Computed values

IrCo in Pm-3m, No. 221 was studied in PET-OMat-S (machine-learned potential) (remark: not the ground state), where its average volume per atom equals 13 Å³/atom. CdRuNi2C in P4/mmm, No. 123 (under uniaxial strain of +4.5% in the [100] direction) was studied in MACE-MPA-0 (machine-learned potential), where its average volume per atom equals 13 Å³/atom. Within PET-MAD-S 1.6 (machine-learned potential), KAgPtF6 in P312, No. 149 is found to have an average volume per atom of 18 Å³/atom. Within DFT-PBEsol, NaAlSe2 in I4/mcm, No. 140 is found to have an average volume per atom of 22 Å³/atom. Experiment gives NaAlSe2 (C2/c) a volume of 24.88 Å³/atom (diffraction). Within rVV10, C5H8N4O4 in Cc, No. 9 (pressure: 4 GPa) is found to have an average volume per atom of 8 Å³/atom. Experimentally, C5H8N4O4 (Cc) at ambient pressure has a volume of 9.37 Å³/atom (100 K, diffraction). Xe in Fm-3m was studied in DFT (LDA), where its average volume per atom equals 49 Å³/atom. Within PET-MAD-S 1.6 (machine-learned potential), Sc4Ru3Pd in P4/mmm, No. 123 is found to have an average volume per atom of 17 Å³/atom. MgIn2SnAs4 in Fmm2 was studied in DFT-HSE06, where its average volume per atom equals 28 Å³/atom. GaAl3BAs5 in R3m, No. 160 (R3m ordering, 7% unlike pairs) was studied in DFT-HSE06, where its average volume per atom equals 21 Å³/atom. Within MACE-MPA-0 (machine-learned potential), Lu4ZrSn3O14 in R-3m is found to have an average volume per atom of 13 Å³/atom. Within SevenNet-0 (machine-learned potential), Ta6V2Pd in Immm (+1.5% uniaxial strain along [010]) (remark: doubtful: it relaxed to a cell whose proportions differ from the given one's by over 8%) is found to have an average volume per atom of 17 Å³/atom. TiCo4Pt3 in I4/mmm, No. 139 (pressure: 9 GPa) was studied in DFT-r2SCAN (remark: doubtful), where its average volume per atom equals 13 Å³/atom. Within DFT-PBEsol, MoB in I41/amd, No. 141 (pressure: 10 GPa) is found to have an average volume per atom of 10 Å³/atom. Experimentally, MoB (I41/amd) at ambient pressure has a volume of 10.23 Å³/atom (diffraction). CaLaFe4Ge4 in P4/mmm was studied in HSEsol (remark: doubtful), where its average volume per atom equals 18 Å³/atom. RuNiAl2 in P4/mmm was studied in PET-OMat-S (machine-learned potential), where its average volume per atom equals 13 Å³/atom. Within DFT-r2SCAN, BaZn2As2 in P-3m1, No. 164 (biaxially strained by +2% in the (0001) plane) is found to have an average volume per atom of 25 Å³/atom. In the lab, unstrained BaZn2As2 (Pnma) shows a volume of 23.19 Å³/atom (diffraction). double perovskite Ba2ZnMoO6 was studied in DFT-r2SCAN, where its average volume per atom equals 13 Å³/atom. Within DFT-HSE06, UCo2Ge2 in I4/mmm, No. 139 (biaxially strained by +1.6% in the (001) plane) (remark: doubtful) is found to have an average volume per atom of 17 Å³/atom. In experiments on unstrained UCo2Ge2 (I4/mmm), the volume is 15.81 Å³/atom (diffraction). Within DFT-r2SCAN, Tl3GaAlSb5 in Imm2, No. 44 (biaxially strained by -0.8% in the (010) plane) is found to have an average volume per atom of 34 Å³/atom. Within DFT-r2SCAN, CeSF in P63/mmc, No. 194 is found to have an average volume per atom of 19 Å³/atom. Experimentally, CeSF (P4/nmm) has a volume of 18.58 Å³/atom (diffraction). GePBr in P63mc was studied in rev-vdW-DF2, where its average volume per atom equals 23 Å³/atom. SiAl2C in R-3m, No. 166 was studied in DFT-r2SCAN, where its average volume per atom equals 14 Å³/atom. CO2 in P42/mnm (at 2 GPa) was studied in DFT (LDA), where its average volume per atom equals 11 Å³/atom. As measured, CO2 (Pa-3) at ambient pressure has a volume of 14.82 Å³/atom (150 K, diffraction). Within DFT-r2SCAN, LaAsO3 in R3m is found to have an average volume per atom of 20 Å³/atom. Within MACE-MPA-0+D3(BJ) (machine-learned potential), Cs3MnO4 in I-42m, No. 121 is found to have an average volume per atom of 24 Å³/atom. Within DFT-PBEsol, Ta2Cr in I4/mmm, No. 139 (under uniaxial strain of +0.5% in the [110] direction) is found to have an average volume per atom of 15 Å³/atom. Within r²SCAN+D4, Al6Se5S in P3m1, No. 156 (pressure: 1.5 GPa) is found to have an average volume per atom of 23 Å³/atom. Within DFT-PBEsol, Al6N2P3As in P3m1, No. 156 is found to have an average volume per atom of 17 Å³/atom. KNaTl2Cl8 in I-4, No. 82 (under uniaxial strain of -1% in the [100] direction) was studied in DFT-PBEsol, where its average volume per atom equals 28 Å³/atom. Within PET-OMAD-S (machine-learned potential), Cs3Na3Bi2 in P3m1, No. 156 is found to have an average volume per atom of 44 Å³/atom. Within DFT-HSE06, NdCuIn3 in I4mm, No. 107 is found to have an average volume per atom of 23 Å³/atom. Within MACE-MPA-0 (machine-learned potential), C14 PuOs2 is found to have an average volume per atom of 18 Å³/atom. Measurements on PuOs2 (Fd-3m) find a volume of 17.79 Å³/atom (diffraction).